With DFT (PBEsol), we obtain for a (110) slab of CaCoH₆Li (thickness: approx. 9 Å) a cell parameter a of 4.736 angstrom, a cell length b of 6.698 angstrom and a vertical height h between the lowest and highest atoms of 9.047 angstrom.

Calculations on the (100) facet of CoHfSi₂ (Cmcm, orthorhombic) (9.3 Å slab) with GAM (remark: doubtful: it includes the strain energy of another functional's geometry) yield a surface energy γ of 2.3 J/m^2.

With r2SCAN meta-GGA, we obtain for the neutral Sr vacancy (10-fold site) in Au₂NSr₄ (I4/mmm, tetragonal) (35-atom simulation cell, with respect to the elemental phases) a defect formation energy of 1.9 eV.

Calculations on the (010) facet of Ba₂CaIn₂Sb₄ (C2/m, monoclinic) (10.2 Å slab) with rev-vdW-DF2 (remark: doubtful: it includes the strain energy of another functional's geometry) yield a surface energy γ of 0.6 J/m^2.

With PET-OMat-S (machine-learned potential), we obtain for Fe₅PdPt₄ (P4/mmm, tetragonal) a bulk modulus K of 167 GPa.

With DFT (PBEsol), we obtain for a (100) slab of La₂MgP₂ (roughly 12 angstroms thick, using the ordered phase's crystallographic axes, outermost lanthanum atoms replaced by samarium) a magnetization M of 0.8 μB/atom.

Calculations on the (010) facet of AgCaGe₂ (P2₁/m, monoclinic) (8.5 Å slab) with r2SCAN meta-GGA yield a work function of 4.0 eV.

Calculations on a (110) slab of Ca₄Pd₅Zr (~10 Å thick ({110} of the parent cubic lattice), outermost Ca replaced by La) with HISS yield a work function of 2.9 eV.

With HSE06 hybrid DFT, we obtain for a neutral Cu-on-Ti antisite in TiRhCu (I4mm) (27-atom cell) a density of electronic states g(E) within roughly 0.4 eV on either side of the Fermi level of 0.320 states/eV per atom.

Calculations on the (001) facet of MoPt₂ (Immm, orthorhombic) (4.1 Å slab) with r2SCAN meta-GGA yield a surface energy γ of 2.6 J/m^2.

Calculations on the (010) facet of Br₃Cs (Pnma, orthorhombic) (13.1 Å slab) with SevenNet-0 (machine-learned potential) yield a surface energy γ of 0.0 J/m^2.

Calculations on Al₂CoCu (Fm3̄m, cubic) with PBEsol+DMFT yield a max. long-lived d moment (PM state) of 0.250 μ_B, a maximum instantaneous local moment of a d shell of 1.316 μ_B and an effective mass enhancement of 1.362.

With r2SCAN+SOC, we obtain for Pt₆SiY₂ (C2/m, monoclinic) a calculated band gap of 0.0 eV.

Calculations on Co₉MoTa₂ (P4/mmm, tetragonal) with r2SCAN-L yield a density of electronic states g(E) within roughly 0.4 eV on either side of the Fermi level of 0.880 states/eV per atom.

Calculations on a two-dimensional (2D) nanosheet of Hf₂S₂SeTe (Pm, monoclinic) (2 ML) with HSEsol (remark: doubtful) yield an ionization potential (IP) of 5.5 eV.

With vdW-DF3-opt1, we obtain for the (100) facet of Ag₂MgPt₅ (I4/mmm, tetragonal) (9.8 Å slab) (remark: doubtful: it includes the strain energy of another functional's geometry) a surface energy γ of 1.9 J/m^2.

With GW (G0W0@HSE06), we obtain for Te substituting for S in BeS₂Zn (P4̄m2, tetragonal) (on 1 of 16 sublattice sites) a calculated largest energy gap near the Fermi level of 3.928 eV and a calculated HOMO-LUMO gap of 3.928 eV.

Calculations on the (100) facet of H₂O₅V₂ (C2/m, monoclinic) (17.9 Å slab) with HSE06 hybrid DFT yield a magnetization M of 0.2 μB/atom.

With PBEsol+DMFT, we obtain for Ir₂PdY₃ (Cmmm, orthorhombic) a max. long-lived d moment (PM state) of 0.000 μ_B and a maximum instantaneous local moment of a d shell of 0.732 μ_B.

Calculations on Nb substituting for Hf (next to 3 S and 3 Se) in Hf₄S₄SeTe₃ (P3m1, trigonal) (on 1 of 12 sublattice sites) with rVV10 yield a density of electronic states g(E) within roughly 0.4 eV on either side of the Fermi level of 0.370 states/eV per atom.

With r2SCAN+SOC, we obtain for W substituting for Sc in ScGaAl (P-6m2) (1 in 12) (remark: doubtful) a substitutional energy of 3.2 eV.

With DFT (PBEsol), we obtain for ordered CdS₀.₇₅Se₀.₂₅ (Pmmm, orthorhombic) a density of electronic states g(E) within roughly 0.4 eV on either side of the Fermi level of 0.241 states/eV per atom.

With r2SCAN meta-GGA, we obtain for the (100) facet of Au₃Pd₄Sn (I4/mmm, tetragonal) (4.2 Å slab) a surface energy γ of 1.3 J/m^2.

Calculations on Cr₃Hf₂W (R3̄m, rhombohedral) with DFT-LDA yield an E_f of -0.1 eV atom⁻¹.

With SevenNet-0+D3(BJ) (machine-learned potential), we obtain for AsO₈VY₂ (I4̄m2, tetragonal) a bulk modulus K of 132 GPa.

Calculations on wurtzite AlAs (P63mc) with PET-OMat-S (machine-learned potential) yield a volume of 24 Å3/atom. In experiments on AlAs (F-43m), the volume is 22.67 Å³/atom (diffraction).

Calculations on a (010) slab of CFe₂ (thickness: approx. 10 Å) with HSE06 hybrid DFT (remark: doubtful) yield a work function of 4.6 eV.

Calculations on AgO₃V (P1, triclinic) with HSE06 hybrid DFT (remark: doubtful: the cell isn't fully relaxed) yield a calculated largest energy gap near the Fermi level of 3.371 eV and a calculated HOMO-LUMO gap of 3.371 eV.

Calculations on Al₂Br₆Pb (R3, rhombohedral) with r2SCAN+D3(BJ) yield a hole effective mass mh* harmonically averaged over directions of 1.285 m_e, a VRH shear modulus G of 4.95 GPa, an E_Hill of 12.68 GPa, an elastic stiffness c11 of 20.95 GPa, an elastic stiffness c12 of 6.12 GPa and an elastic stiffness c13 of 3.51 GPa.

With r2SCAN-L, we obtain for ordered Si₀.₅Ge₀.₂₅Sn₀.₂₅ (Ama2, orthorhombic) a volume of 24 Å3/atom.

Calculations on HfZrIr3W (R3m) with r2SCAN meta-GGA yield an elastic Debye temperature θD of 344.3 K.

With DFT (PBEsol), we obtain for S substituting for Se (site 1 of 2) in Pd₅Se₄ (P2₁/c, monoclinic) (on 1 of 16 sublattice sites) a density of electronic states g(E) within roughly 0.4 eV on either side of the Fermi level of 0.437 states/eV per atom.